DFT results

Q: What does vdW-DF-cx give for MgScAlO4 (R3m)?
A: The average volume per atom is 10.9 A^3/atom.

Q: What does MACE-MPA-0 (machine-learned potential) give for RhCu2In (Cmmm)?
A: The average volume per atom is 14.7 A^3/atom.

Task: estimate the DFT (PBEsol) result for Cd<sub>2</sub>HgSnS<sub>4</sub> (No. 25).
Answer: average volume per atom 26.8 A^3/atom

Q: What does r²SCAN+D3(BJ) give for Sn3S5Se (P3m1)?
A: The average volume per atom is 22.9 A^3/atom.

Q: What does PET-OMat-S (machine-learned potential) give for Pd3In (R-3m)?
A: The average volume per atom is 16.4 A^3/atom.

Q: What does r2SCAN meta-GGA give for TaNb<sub>3</sub>Pt (No. 8)?
A: The average volume per atom is 17.4 A^3/atom.

Task: estimate the OFR2 result for Cr<sub>4</sub>AlInB<sub>4</sub> (No. 12).
Answer: average volume per atom 9.9 A^3/atom

When Au (Fm-3m) is measured, the volume is 16.96 Å³/atom (diffraction).
Q: What does DFT (PBEsol) give for gold (Au) (No. 166)?
A: The average volume per atom is 17.0 A^3/atom.

Experiment gives V2O5 (Pmmn) a volume of 12.65 Å³/atom (diffraction).
Q: What does MACE-MPA-0 (machine-learned potential) give for α-vanadia (remark: doubtful: it relaxed to a cell whose proportions differ from the given one's by over 8%)?
A: The average volume per atom is 14.3 A^3/atom.

Task: estimate the DFT (PBEsol) result for CuInSTe (No. 24).
Answer: average volume per atom 24.9 A^3/atom

Task: estimate the PET-MAD-S 1.6 (machine-learned potential) result for Hf<sub>2</sub>NbAu (No. 123).
Answer: average volume per atom 19.5 A^3/atom

Q: What does r2SCAN meta-GGA give for Mg<sub>2</sub>Cd<sub>2</sub>ZnSe<sub>5</sub> (No. 44)?
A: The average volume per atom is 26.5 A^3/atom.

Q: What does r2SCAN meta-GGA give for TiPdAg<sub>2</sub> (No. 59)?
A: The average volume per atom is 16.1 A^3/atom.

Q: What does r²SCAN+D3(BJ)-ATM give for SrCdO2 (Pnma)?
A: The average volume per atom is 15.0 A^3/atom.

Q: What does r2SCAN meta-GGA give for Rb<sub>2</sub>SeF<sub>6</sub> (No. 225)?
A: The average volume per atom is 17.7 A^3/atom.

Q: What does optB88-vdW give for YCuBC (No. 129)?
A: The average volume per atom is 12.7 A^3/atom.

Q: What does r²SCAN+SOC give for Rh<sub>2</sub>MgIn (No. 123)?
A: The average volume per atom is 15.6 A^3/atom.

Task: estimate the rVV10 result for WMo<sub>2</sub>S<sub>5</sub>Te (No. 156) ((0001) plane strained biaxially by +1%).
Answer: average volume per atom 19.9 A^3/atom

Task: estimate the vdW-DF3-opt1 result for Ag<sub>3</sub>Pd (No. 221).
Answer: average volume per atom 16.3 A^3/atom

Task: estimate the N12 result for Cs<sub>2</sub>Mg<sub>2</sub>AsSb (No. 99).
Answer: average volume per atom 33.4 A^3/atom

Task: estimate the optB88-vdW result for Li4S4SeTe (C2/m).
Answer: average volume per atom 19.6 A^3/atom

Q: What does r2SCAN meta-GGA give for Nb3W (Pm-3n)?
A: The average volume per atom is 17.8 A^3/atom.

Q: What does DFT (PBEsol) give for Ni<sub>2</sub>InSn (No. 187)?
A: The average volume per atom is 16.9 A^3/atom.

Task: estimate the DFT (PBEsol) result for SrCu2Al (C2/m).
Answer: average volume per atom 20.6 A^3/atom